First-principles data

crystal; symmetry; system; functional; remark; result; measured
cinnabar-type mercury selenide; -; -; DD-r²SCANH; -; calculated band gap E_g 1.44 eV; HgSe (F-43m): band gap 0.0 eV (zero-gap material)
Y3Ag2Al7; R-3m; -; DFT-PBEsol; -; ΔH_f -0.49 eV per atom; -
AsGa8P3Sb4; C2; -; LAK; doubtful: it includes the strain energy of another functional's geometry; ΔH_f -0.37 eV per atom; -
Co2Cr2GaIr2Si; P-4m2; -; DFT (LDA); without LO-TO splitting; top zone-centre optical mode 350 cm-1; -
silver aluminium selenide; Amm2; -; r²SCAN+D4; -; calculated band gap E_g 0.00 eV; AgAlSe2 (I-42d): band gap 2.5 eV
Co2O6Sc; P-31m; -; DFT-r2SCAN; -; "electronic density of states near the Fermi level (within about 0.2 eV) 0.494 states/eV per atom; spin polarisation near the Fermi level -100 %; highest spin magnetic moment among all atomic sites 0.791 μB"; -
C2GeNb; P3m1; -; DFT-PBEsol; -; ΔH_f 0.31 eV per atom; -
Ca2F2Se; P-3m1; at the lattice parameters of Ca2SF2; DFT-r2SCAN; -; electron effective mass m* 0.64 m₀; -